## Mg1 S4 Te2 Zn5 (space group Cm)
PBEsol+D3 results
calculated minimum direct band gap: 1.110 eV

## BaCaCdAs2 (barium calcium cadmium arsenide) (space group Cmc21)
mBEEF results
calculated minimum direct band gap: 1.206 eV

## CdTiN2 (cadmium titanium nitride) (space group R-3m), on the lattice of CdHfN2
MVS results
calculated minimum direct band gap: 1.314 eV

## 1T-HfSe2 (space group P-3m1), +0.8% uniaxial strain along [1-100]
DD-PBE0 results
calculated minimum direct band gap: 1.999 eV
experiment: unstrained HfSe2 (1T, P-3m1): smallest direct gap 2.02 eV (reflectivity)

## RbBa2TaO5 (rubidium barium tantalum oxide) (space group Immm)
BLYP results
calculated minimum direct band gap: 3.494 eV

## Zn3Ga2Se6 (space group R3)
DD-r²SCANH results
calculated minimum direct band gap: 2.619 eV

## Ag2 Rb2 Se1 Te1 (space group P-6m2), -3% biaxial strain in the (10-10) plane, other dimensions held
r²SCAN+SOC results
calculated minimum direct band gap: 0.169 eV

## ordered YCl1.5I1.5 (space group P-6)
HSE06 results
calculated minimum direct band gap: 3.322 eV
directional harmonic mean hole mass ⟨1/m_h*⟩⁻¹: 0.583 m_e